According to r²SCAN+D3(BJ)-ATM, tetragonal Nb1 Sb1 Ti1 (space group P4/nmm) has a calculated band gap of 0.00 eV.
According to PBEsol, rhombohedral ordered Sc₀.₆Ga₀.₄N (space group R3̄m) (constrained to the Sc₃In₂N₅ lattice) has a calculated minimum vertical band gap of 1.603 eV.
According to PBEsol, tetragonal ordered Ga₀.₆Al₀.₄Sb (space group I4̄m2) has a softest optical mode frequency at q = 0 (negative if unstable) of 43.55 cm⁻¹, a phonon thermal conductivity perpendicular to the c-axis at 300 K of 31.37 W m-1 K-1 and an average lattice thermal conductivity of the isotopically pure crystal at 300 K of 28.91 W m-1 K-1.
According to r²SCAN+D3(BJ)-ATM, rhombohedral Ca1 Cu1 F6 (space group R3̄) (+0.8% (0001) biaxial strain) (remark: doubtful: the average over energy may be far from the value at the Fermi level itself, and can even change the other way) has an average DOS within approximately ±0.2 eV of the Fermi level of 0.646 states/eV per atom.
At the HSE06 level, tetragonal As4 Be1 Sn2 Zn1 (space group I4̄2m) shows an electron effective mass of 0.13 mₑ.
According to r²SCAN, AlB2P3 (space group P3m1) (at 4 GPa) has a calculated minimum vertical band gap of 1.690 eV.
According to r²SCAN+D3(BJ), AgNCO (space group P21/m) (-3% uniaxial strain along [100]) (remark: without LO-TO splitting) has a highest Γ-point phonon frequency of 2250 cm⁻¹. Experimentally, unstrained AgNCO (P21/m) has a highest zone-centre phonon of 2152 cm⁻¹ (powder, FT-IR absorption).
According to MACE-MPA-0 (machine-learned potential), CaZn2WAs4 (space group I-42m) has a softest optical mode frequency at q = 0 (negative if unstable) of -27.43 cm⁻¹.
At the r²SCAN+rVV10 level, cubic Al1 Ni1 Pd1 Zr1 (space group F4̄3m) shows an average DOS within approximately ±0.2 eV of the Fermi level of 0.705 states/eV per atom and a ⟨v_F⟩ of 3.831 10⁵ m/s.
According to HSE06, cubic Ga1 In1 La1 Y1 (space group F4̄3m) has an E_f of -0.61 eV per atom.
According to SG4, gamma''-NbNi₃ has a softest optical mode frequency at q = 0 (negative if unstable) of 183.8 cm⁻¹.
According to HSE06, triclinic Br1 Cl3 Cs1 O1 V1 (space group P1) has an E_f of -1.69 eV per atom.